Calculations on Si5C3Ge2 (Imm2) (+3% [001] uniaxial strain) with DFT-r2SCAN yield an average DOS within approximately ±0.2 eV of the Fermi level of 0.142 states/eV per atom.
Calculations on cubic NbN with optB88-vdW yield an average DOS within approximately ±0.2 eV of the Fermi level of 0.510 states/eV per atom and a mean carrier speed at the Fermi energy of 7.988 10⁵ m/s.
With rev-vdW-DF2, we obtain for NiAl3 (R-3m) (biaxially strained by +0.75% in the (0001) plane) an average DOS within approximately ±0.2 eV of the Fermi level of 0.316 states/eV per atom.
Calculations on TaNbRu2 (P4/mmm) with DFT-PBE yield an average DOS within approximately ±0.2 eV of the Fermi level of 0.881 states/eV per atom, a mean carrier speed at the Fermi energy of 3.970 10⁵ m/s, a shear modulus (VRH average) of 83.66 GPa, a Young's modulus (Voigt–Reuss–Hill average) of 224.4 GPa, a C11 of 395.9 GPa and a C12 of 141.7 GPa.
Calculations on Zr3Se4Te2 (C2/m) (pressure: 1.5 GPa) with DFT-PBE (remark: doubtful) yield an average DOS within approximately ±0.2 eV of the Fermi level of 0.151 states/eV per atom.
Calculations on a 2D form of Hf3TaS6Se2 (in-plane strain: +3%, biaxial) with DFT-PBEsol yield an average DOS within approximately ±0.2 eV of the Fermi level of 0.342 states/eV per atom, an energy relative to the unstrained structure of 18.29 meV atom⁻¹ and an average in-plane stress (tensile positive) of 2.619 N/m.
Calculations on WMoN2 (P-3m1) (-1.5% biaxial strain in (0001), no Poisson relaxation) with DFT-PBEsol yield an average DOS within approximately ±0.2 eV of the Fermi level of 0.424 states/eV per atom, a mean carrier speed at the Fermi energy of 7.637 10⁵ m/s, an energy relative to the unstrained structure of 12.54 meV atom⁻¹ and a half-trace of the in-plane stress tensor (compression negative) of -14.29 GPa.
Calculations on Mo6AlPt (Pm-3) with revPBE yield an average DOS within approximately ±0.2 eV of the Fermi level of 0.636 states/eV per atom.
Calculations on LuYOsZn (F-43m) with DFT-PBE yield an average DOS within approximately ±0.2 eV of the Fermi level of 0.577 states/eV per atom and a mean carrier speed at the Fermi energy of 5.118 10⁵ m/s.
Calculations on PtMnSb (F-43m) with DFT-PBEsol yield an average DOS within approximately ±0.2 eV of the Fermi level of 0.264 states/eV per atom, a mean carrier speed at the Fermi energy of 7.773 10⁵ m/s, a spin polarization near the Fermi level of 84.53 %, a largest single-site spin moment (m_max) of 3.795 μ_B, a ħω_p (directional average) of 4.777 eV and a ⟨ρλ⟩ (orientational average) of 17.85 10⁻¹⁶ Ω m². Measurements on it find an ordered moment of 4.02 μB (for Mn, the spin part alone, by x-ray magnetic circular dichroism).
With rev-vdW-DF2, we obtain for WReTe4 (P-6m2) (on the lattice of TiReTe4) an average DOS within approximately ±0.2 eV of the Fermi level of 0.461 states/eV per atom.
With DFT-PBEsol, we obtain for Zr4AgCu (C2/m) (+0.75% biaxial strain in the (010) plane) an average DOS within approximately ±0.2 eV of the Fermi level of 0.680 states/eV per atom, an energy relative to the unstrained structure of 1.153 meV atom⁻¹ and a half-trace of the in-plane stress tensor (compression negative) of 1.324 GPa.
Calculations on Ni2SSe (P-6m2) with SCAN yield an average DOS within approximately ±0.2 eV of the Fermi level of 0.599 states/eV per atom and a mean carrier speed at the Fermi energy of 3.845 10⁵ m/s.
Calculations on ZrW2Mo (P2/m) (pressure: 5 GPa) with DFT-PBE yield an average DOS within approximately ±0.2 eV of the Fermi level of 0.757 states/eV per atom and a mean carrier speed at the Fermi energy of 5.089 10⁵ m/s.
Calculations on CoB (Pnma) (+2% [100] uniaxial strain) with DFT-PBE (remark: doubtful) yield an average DOS within approximately ±0.2 eV of the Fermi level of 0.231 states/eV per atom.
Calculations on AgPO2 (P4mm) (pressure: 1.5 GPa) with DFT-PBE yield an average DOS within approximately ±0.2 eV of the Fermi level of 0.114 states/eV per atom.
Calculations on KSrFe4As4 (C2/m) (ε = +1% along [001], all other strain components zero) with DFT-PBEsol yield an average DOS within approximately ±0.2 eV of the Fermi level of 0.805 states/eV per atom.
Calculations on SiC (P-6m2) with DFT (LDA) yield an average DOS within approximately ±0.2 eV of the Fermi level of 0.284 states/eV per atom, a mean carrier speed at the Fermi energy of 10.75 10⁵ m/s and a total-energy difference E − E_R3m of 1272 meV atom⁻¹.
With DFT-r2SCAN, we obtain for VW3 (Cmmm) (biaxially strained by +1.6% in the (010) plane) an average DOS within approximately ±0.2 eV of the Fermi level of 0.471 states/eV per atom, a mean carrier speed at the Fermi energy of 5.865 10⁵ m/s and a half-trace of the in-plane stress tensor (compression negative) of 6.618 GPa.
With DFT-PBEsol, we obtain for B2 CoAl an average DOS within approximately ±0.2 eV of the Fermi level of 0.430 states/eV per atom, a mean carrier speed at the Fermi energy of 2.835 10⁵ m/s, a ħω_p (directional average) of 3.970 eV and a ⟨ρλ⟩ (orientational average) of 17.08 10⁻¹⁶ Ω m².
Calculations on HfCu (Cm) with DFT-PBE yield an average DOS within approximately ±0.2 eV of the Fermi level of 0.839 states/eV per atom.
With LDA (VWN), we obtain for TaTiSi2 (Cmmm) (at the lattice parameters of ZrTiSi2) an average DOS within approximately ±0.2 eV of the Fermi level of 0.590 states/eV per atom.
Calculations on WPb2 (P6222) (+2% biaxial strain in (0001), no Poisson relaxation) with DFT-PBEsol yield an average DOS within approximately ±0.2 eV of the Fermi level of 0.695 states/eV per atom, an energy relative to the unstrained structure of 11.13 meV atom⁻¹ and a half-trace of the in-plane stress tensor (compression negative) of 3.790 GPa.
Calculations on Pr2O3 (P-3m1) (+0.5% [0001] uniaxial strain) with DFT-PBEsol yield an average DOS within approximately ±0.2 eV of the Fermi level of 2.260 states/eV per atom, a spin polarization near the Fermi level of 100 %, a largest single-site spin moment (m_max) of 1.857 μ_B, an energy relative to the unstrained structure of 0.114 meV atom⁻¹ and a σ_uniaxial (tensile > 0) of 0.536 GPa.
With DFT (LDA), we obtain for a 2D form of HfTaSe4 (in-plane strain: -2%, biaxial) an average DOS within approximately ±0.2 eV of the Fermi level of 0.364 states/eV per atom.
With SCAN, we obtain for ScNbTe3 (R-3) an average DOS within approximately ±0.2 eV of the Fermi level of 0.593 states/eV per atom.
With DFT-PBE, we obtain for Sr2TiRuO6 (P4/mmm) (ε = +3% along [100], all other strain components zero) an average DOS within approximately ±0.2 eV of the Fermi level of 0.379 states/eV per atom, an energy relative to the unstrained structure of 8.914 meV atom⁻¹ and a σ_uniaxial (tensile > 0) of 7.974 GPa.
With DFT-PBEsol, we obtain for CaZn2N2 (P2/m) (remark: doubtful: the average over energy may be far from the value at the Fermi level itself, and can even change the other way) an average DOS within approximately ±0.2 eV of the Fermi level of 0.121 states/eV per atom.
With DFT-PBE, we obtain for Co2Fe (I4/mmm) an average DOS within approximately ±0.2 eV of the Fermi level of 0.790 states/eV per atom, a mean carrier speed at the Fermi energy of 3.749 10⁵ m/s, a spin polarization near the Fermi level of -55.35 %, a largest single-site spin moment (m_max) of 2.577 μ_B, a ħω_p (directional average) of 6.247 eV and a basal-plane Drude plasma energy ħω_p of 6.532 eV.
With DFT-PBE, we obtain for MoP (F-43m) an average DOS within approximately ±0.2 eV of the Fermi level of 0.888 states/eV per atom, a mean carrier speed at the Fermi energy of 2.618 10⁵ m/s, a spin polarization near the Fermi level of -37.25 %, a largest single-site spin moment (m_max) of 0.919 μ_B and an energy relative to the WC-type phase of 905.1 meV atom⁻¹.
With DFT-PBE, we obtain for Au2AgIn (Pmm2) (shear strain of +3.6% between the [001] and [100] directions) an average DOS within approximately ±0.2 eV of the Fermi level of 0.259 states/eV per atom and a mean carrier speed at the Fermi energy of 11.47 10⁵ m/s.
Calculations on VNbCN (P3m1) (biaxially strained by +3% in the (11-20) plane) with DFT-PBEsol yield an average DOS within approximately ±0.2 eV of the Fermi level of 0.519 states/eV per atom and a mean carrier speed at the Fermi energy of 3.355 10⁵ m/s.